Computed values

Compound	Symmetry	System	lab value	Functional	Remark	Result
LaRuPdSi$_2$ (1 0 0)	I$\bar{4}$m2	6.2 Å film	-	vdW-DF2	-	DOS within ~0.2 eV of E$_F$ 0.736 states/eV per atom
NiCu2Al3	P4/mmm	(101) surface, 11.2 Å film	-	r2SCAN	-	surface energy 1.71 J/m^2
Pb$_4$At$_7$I	Cm	-	-	r2SCAN+rVV10	-	At–neighbour distance averaged over the 3 closest atoms 3.311 Å; I–neighbour distance averaged over the 3 closest atoms 3.250 Å
Zr$_6$CoSn$_2$	P$\bar{6}$2m	V$_{Sn}^{0}$, 27-atom cell	-	HSE06	doubtful: a missing or small moment may come from starting with too little spin, or none	DOS within ~0.4 eV of E$_F$ 0.739 states/eV per atom
Hf$_4$IrCo$_3$	R$\bar{3}$m	V$_{Co}^{0}$ (site 1 of 2), 32-atom cell	-	PBEsol	-	DOS within ~0.4 eV of E$_F$ 0.896 states/eV per atom; spin polarization near E$_F$ -2.52 %; M$_{tot}$ per cell 7.488 μ_B; largest single-site spin moment (m$_{max}$) 0.978 μ_B
Hf3Zr2Se10	-	Sn substituting for Zr in a sheet, 1 in 4	-	mBEEF	-	electron affinity χ 5.68 eV
Co$_3$Pd	-	(0001) thin film, about 8 Å thick, with Cu for the outermost Pd	-	PBEsol	-	DOS within ~0.2 eV of E$_F$ 0.787 states/eV per atom; spin polarization near E$_F$ -55.80 %; largest single-site spin moment (m$_{max}$) 1.844 μ_B
RhCo$_3$	P6$_3$/mmc	-	-	PBEsol	-	DOS within ~0.2 eV of E$_F$ 1.139 states/eV per atom; spin polarization near E$_F$ -14.40 %; modulus of rigidity (Hill average) 105.5 GPa; Hill Young's modulus E$_H$ 273.6 GPa; C$_{11}$ 352.2 GPa; C$_{12}$ 175.9 GPa
CrMnCoSi	F-43m	neutral Cr vacancy, 32-atom cell, from the pure elements	-	r2SCAN+rVV10	doubtful: the run may have ended in a false, metastable or unconverged electronic or spin state	ΔE$_f$ -2.37 eV
SmMoO$_4$	I4$_1$/amd	-	-	MACE-MPA-0 (machine-learned potential)	-	bulk modulus 112 GPa
B-divanadium pentoxide	C2/c	Pt$_{V}$, 25% Pt	-	r2SCAN	-	M$_{tot}$ per cell 1 μ_B; largest single-site spin moment (m$_{max}$) 0.388 μ_B
TiWMoAl9	Fmm2	neutral Al vacancy (next to 8 Al, 1 Mo, 1 Ti and 2 W), 36-atom cell	-	optB88-vdW	-	DOS within ~0.4 eV of E$_F$ 0.264 states/eV per atom
BaSrGeSe4	P21/m	Bi substituting for Ge, 1 in 4	-	LDA	doubtful: the moment doesn't fit the electron count, so bands are partly filled on this k-mesh	M$_{tot}$ per cell 0.677 μ_B; largest single-site spin moment (m$_{max}$) 0.076 μ_B
Al$_3$InAsSb$_3$	Cm	-	-	r2SCAN	-	electron effective mass 0.16 mₑ
TaTi3Mo5	Cm	-	-	PBEsol	-	DOS within ~0.4 eV of E$_F$ 1.077 states/eV per atom; ΔH$_{mix}$ relative to Ti$_4$Mo$_5$ (Fmmm) and Ta$_4$Mo$_5$ (Fmmm) 2.002 meV/atom
CaScZn4	F-43m	Zr substituting for Sc, 1 in 4	-	HSE06	-	DOS within ~0.4 eV of E$_F$ 0.433 states/eV per atom
YTi$_2$Rh$_3$	P4/mmm	-	-	r2SCAN	-	DOS within ~0.2 eV of E$_F$ 0.592 states/eV per atom
IrPb	Cmcm	-	IrPb (P63/mmc): volume 19.21 Å³/atom (diffraction)	MACE-MPA-0 (machine-learned potential)	-	atomic volume 21.7 Å³ per atom
K2NiF4-type calcium orthosilicate	I4/mmm	Sn$_{Si}$, 1 in 9	-	PBEsol	-	substitutional energy 4.95 eV
ZnO (zinc monoxide)	I4/m	(1 1 0) facet, 5.8 Å film	ZnO (wurtzite, P63mc): electron affinity 4.57 eV (298 K)	vdW-DF2	-	electron affinity χ 4.68 eV
MgAuSb (1 1 0)	F$\bar{4}$3m	11.4 Å film	-	HSE06	-	DOS within ~0.2 eV of E$_F$ 0.155 states/eV per atom
Au$_5$InGe	P4/mmm	Zn$_{In}$, 1 in 4	-	PBEsol	-	substitutional energy 0.08 eV
Ti2Au2C	R-3m	(10-11) surface, 10.5 Å film	-	mBEEF	-	DOS within ~0.2 eV of E$_F$ 0.524 states/eV per atom
Y2ZrN3	P-3m1	(10-10) surface, 5.8 Å film	-	r2SCAN+SOC	-	vacuum work function 3.23 eV
Bi$_3$SbSe$_6$ (0 1 0)	P2$_1$/m	4.1 Å film	-	HSE12s	-	calculated bandgap 2.12 eV
Co$_2$Pt$_2$Ni$_5$	C2/m	-	-	PET-OMat-S (machine-learned potential)	-	lowest Γ-point phonon frequency excluding acoustic modes (imaginary reported as negative) 111.1 cm-1
CsLaTe$_2$	R$\bar{3}$m	-	-	GAM	-	calculated minimum direct band gap 1.467 eV
tetrataenite (NiFe)	-	-	Fe0.5Ni0.5 (alloy, Fm-3m): ordered moment 2.54 μB (single crystal, for Fe, 300 K, disordered, neutron scattering)	PBEsol	-	DOS within ~0.4 eV of E$_F$ 0.833 states/eV per atom; spin polarization near E$_F$ -20.68 %; largest single-site spin moment (m$_{max}$) 2.564 μ_B
NiAgCu2In2	P3m1	-	-	PET-OMat-S (machine-learned potential)	-	bulk modulus 101 GPa
Na$_2$TiGeO$_5$	P4/nmm	V$_{O}^{0}$ (1-fold site), 36-atom cell, from the pure elements	-	r2SCAN	-	ΔE$_f$ 6.15 eV
ZrNbW$_2$N$_4$	P$\bar{6}$m2	V$_{N}^{0}$ (next to 3 W and 3 Zr), 32-atom cell, from the pure elements	-	r2SCAN	-	ΔE$_f$ 1.87 eV
Co3Ag4Cu5	P3m1	Cd substituting for Cu (site 2 of 5), 20% Cd	-	r2SCAN	doubtful	M$_{tot}$ per cell 5.576 μ_B